First-principles data

MACE-MPA-0 (machine-learned potential) run on rhombohedral Ba2Au3 (R-3m, #166) finished: bulk modulus B0 = 32 GPa
DFT (r2SCAN) run on wurtzite-stannite Cu2CdSiS4, under 2.5 GPa pressure finished: average volume per atom = 18.6 Å3/atom; vs experiment: Cu2CdSiS4 (Pmn21) at ambient pressure: volume = 19.24 Å³/atom (diffraction)
HISS run on cubic PbTiF6 (Fm-3m, #225), -3% uniaxial deformation along [001] finished: computed band gap = 5.79 eV
CAM-B3LYP+SOC run on rhombohedral BiAlO3 (R3c, #161), lattice parameters set to InAlO3 values finished: computed band gap = 6.23 eV